When Ga substituting for Ge in Co3NiGeSi3 (R3) (1 in 4) is calculated with DFT (PBEsol), the lattice constant a is 6.262 Å, the lattice constant c is 7.773 Å, the mean distance from the doped site to its 13 nearest neighbours is 2.569 Å and the change in volume per atom is -0.072 %.
When TiMoPt2Ni2 (Cm) is calculated with MACE-MPA-0 (machine-learned potential), the lowest optical phonon at the zone centre (negative if imaginary) is 81.17 cm⁻¹.
When a (100) film of NiSi (about 8 Å thick, with Al for the outermost Si) is calculated with DFT (PBE), the density of states within about 0.2 eV of the Fermi level is 0.573 states/eV per atom.
We ran PBE+D3(BJ) on PbMg2I3Br3 (Pm) and found that its energy of formation is -1.34 eV per atom.
We ran DFT (PBEsol) on a (001) thin film of Ta2NbSi6 (t_film ≈ 13 Å, surface ∥ parent {0001}_hex, Hf replacing the outermost Ta) and found that its density of states within about 0.2 eV of the Fermi level is 0.580 states/eV per atom.
When O substituting for N in Ti2InN (P63/mmc) (1 in 8) is calculated with DFT (PBEsol), the lattice constant a is 3.047 Å, the lattice constant c is 13.94 Å, the mean distance from the doped site to its 6 nearest neighbours is 2.110 Å and the change in volume per atom is -0.108 %.
When YNbO4 (P21) is calculated with PBE0@PBE, the theoretical band gap is 5.27 eV. Experimentally, YNbO4 (monoclinic fergusonite, C2/c) has a band gap of 4.56 eV (powder, 300 K, diffuse reflectance).
We ran hybrid DFT (HSE06) on SnSiC2 (P3m1) and found that its theoretical widest gap near the Fermi level is 1.602 eV and its theoretical gap between filled and empty levels is 1.602 eV.